Computed values

DFT (PBE) gives orthorhombic GeSi2N4 in Imma, #74 ((001) plane strained biaxially by +1.6%, remaining dimensions unchanged) a min. optical phonon freq. at Γ (imag. as negative) of 166.4 cm^-1.

MACE-MPA-0+D3(BJ) (machine-learned potential) gives monoclinic AlScN2 in C2/m, #12 (biaxially strained by +1.6% in the (010) plane) an average volume per atom of 10.1 Å³/atom.

DFT (PBE) gives Ge3Sn3N8 in Pm (-1% uniaxial strain along [001]) (remark: doubtful) a directional harmonic mean hole mass ⟨1/m_h*⟩⁻¹ of 1.462 m_e.

PBE+D3(BJ) gives Ag7In3 in P3m1 (-2.25% biaxial strain in the (0001) plane, other dimensions held) (remark: doubtful) an elastic strain energy of 12.65 meV per atom.

GFN1-xTB (tight binding) gives GeSi5C6 in P3m1 (+3% uniaxial strain along [11-20]) a directional harmonic mean hole mass ⟨1/m_h*⟩⁻¹ of 0.903 m_e, an elastic strain energy of 10.54 meV per atom and a uniaxial normal stress (compression negative) of 9.755 GPa.

MACE-MPA-0 (machine-learned potential) gives tetragonal Sc2BiLuO6 in P4/mmm, #123 an average volume per atom of 13.1 Å³/atom.

GFN1-xTB (tight binding) gives rhombohedral Ti4C3N in R-3m, #166 (biaxially strained by -3% in the (0001) plane) an average volume per atom of 9.3 Å³/atom.

DFT (LDA) gives MnFe2Pd3 in P4/mmm (+3% shear strain between [001] and [100]) an electronic density of states near the Fermi level (within about 0.2 eV) of 0.733 states/eV per atom, a spin polarization ratio near the Fermi energy of -54.94 %, a largest local magnetic moment (spin contribution) of 3.463 Bohr magnetons, an elastic strain energy of 4.030 meV per atom and a tangential stress of 3.332 GPa.

PBE+D3 gives monoclinic AlGa3O6 in Cm, #8 a directional harmonic mean hole mass ⟨1/m_h*⟩⁻¹ of 3.397 m_e.

DFT (PBE) gives tetragonal NbAlSr2O6 in P4/mmm, #123 an average volume per atom of 12.3 Å³/atom.

DFT (PBE) gives trigonal NbSeTe in P-3m1, #164 (remark: doubtful: it includes the strain energy of another functional's geometry) an E_form of -0.63 eV/atom.

SevenNet-l3i5 (machine-learned potential) gives tetragonal Al2RuLa3O9 in P4/mmm, #123 a min. optical phonon freq. at Γ (imag. as negative) of -100.3 cm^-1.

DFT (r2SCAN) predicts that RuAl2 in I4/mmm has a min. optical phonon freq. at Γ (imag. as negative) of 259.3 cm^-1.

DFT (PBE) predicts that monoclinic NbTa3O10 in Pm, #6 (biaxially strained by +3.6% in the (001) plane) (remark: doubtful) has a directional harmonic mean hole mass ⟨1/m_h*⟩⁻¹ of 4.629 m_e.

optB88-vdW predicts that rhombohedral Ni3SO6 in R3, #146 (spin-polarized, FM) has a magnetization M of 0.60 Bohr magnetons per atom.

DFT (r2SCAN) predicts that tetragonal Sn2ZrBa3O9 in P4/mmm, #123 has a mass density of 6.801 g/cm³, a mean nearest-neighbor separation of 2.242 Å, a unit cell dimension a of 4.168 Å, a unit-cell parameter c of 12.43 Å and an average Sn-site bond length (5 nearest neighbors) of 2.073 Å.

DFT (PBE) gives trigonal AlIn2N3 in P3m1, #156 an electron band mass of 0.07 m_e.

CHGNet 0.3.0 (machine-learned potential) gives an ultrathin sheet of WTe2 (+0.8% in-plane uniaxial strain perpendicular to the shortest lattice vector) an elastic strain energy of 0.235 meV per atom and a uniaxial stress (tension positive) of 0.256 N/m.

DFT (PBE) gives tetragonal Sn5STe4 in I4/mmm, #139 a unit cell dimension a of 4.473 Å, a unit-cell parameter c of 31.45 Å, a mass density of 5.996 g/cm³, a mean nearest-neighbor separation of 3.068 Å, a minimum first-shell coordination distance d_min of Te of 3.125 Å and a longest center-to-vertex distance in the Te coordination polyhedron of 3.335 Å.

DFT (PBEsol) gives CsCl-type ZrCu (under uniaxial strain of +1.6% in the [110] direction, other dimensions fixed) an electronic density of states near the Fermi level (within about 0.2 eV) of 1.331 states/eV per atom, a Fermi velocity averaged over the Fermi surface of 3.041 10⁵ m/s, a spin polarization ratio near the Fermi energy of -4.29 %, a largest local magnetic moment (spin contribution) of 0.118 Bohr magnetons and an elastic strain energy of 1.819 meV per atom.

DFT (PBEsol) gives hexagonal Sn3Si3N8 in P-6, #174 an average volume per atom of 13.1 Å³/atom.

HSE06@PBE predicts that hexagonal Ga3AlB4N4P4 in P-6m2, #187 ((0001) plane strained biaxially by +3%, remaining dimensions unchanged) (remark: doubtful: the k-points may have missed a band edge, or a crossing of bands) has a calculated smallest direct gap of 0.915 eV.

DFT (PBE) gives triclinic FeCo in P-1, #2 an average volume per atom of 11.4 Å³/atom. In experiments on FeCo (Pm-3m), the volume is 11.66 Å³/atom (diffraction).

MACE-MPA-0 (machine-learned potential) gives rhombohedral SnSi3O8 in R3m, #160 an average volume per atom of 19.8 Å³/atom.